First-principles data

HSE06 run on Ge₂Sb₂SeTe₄ (space group Cm, No. 8) finished: theoretical bandgap energy = 0.00 eV; vs expt.: Ge2Sb2SeTe4 (alloy, R-3m): band gap = 0.59 eV (film, FTIR reflectance and ellipsometry)
PET-OMat-S (machine-learned potential) run on Co₂NiPd₁₁Sb₂ (space group I4/mmm, No. 139) finished: heat of formation = -0.15 eV atom⁻¹
r²SCAN run on RbYTlInI₆ (space group R3, No. 146) finished: incompressibility = 12 GPa
r²SCAN run on PrFeSi (space group P4/nmm) (remark: doubtful: the cell isn't fully relaxed) finished: heat of formation = -0.23 eV atom⁻¹
r2SCAN+D3(BJ) run on VS₂N₃Br₂ (space group P1̄, No. 2), neutral S vacancy (Vac_S) (site 1 of 2), 32-atom host supercell finished: theoretical largest Eg near the Fermi energy = 0.368 eV, theoretical E_LUMO − E_HOMO = 0.368 eV
GGA-PBEsol run on HfRuSi (space group Pnma, No. 62) finished: heat of formation = -0.94 eV atom⁻¹
BEEF-vdW run on La₃BiO₆ (space group R3̄, No. 148), P substituting for O (PO) (site 2 of 2), sublattice concentration 1/24 finished: total magnetic moment per cell = 0.999 μ_B, largest single-site spin moment (m_max) = 0.317 μ_B
HSEsol run on Ca₃SiO (space group Imma, No. 74) finished: theoretical bandgap energy = 0.56 eV; vs expt.: band gap = 0.87 eV (powder, diffuse reflectance)
SevenNet-0 (machine-learned potential) run on BaMn₂Ge₂(1 0 1) surface (space group I4/mmm, No. 139), 3.8 Å slab finished: surface energy per unit area = 0.81 J/m^2
HSE06 run on ScCo₆Ge₆(101̄1) surface (space group P6/mmm, No. 191), 11.3 Å slab (remark: doubtful: it includes the strain energy of another functional's geometry) finished: surface energy per unit area = 1.90 J/m^2
GGA-PBEsol run on Ag₂In, (101) surface slab, ~8 Å slab cut parallel to {610} of the cubic parent structure, with Sn occupying the outermost In sites finished: workfunction = 4.41 eV
GGA-PBEsol run on Ba3SrIn2Ga2O10 (space group P1) finished: me* = 0.27 m₀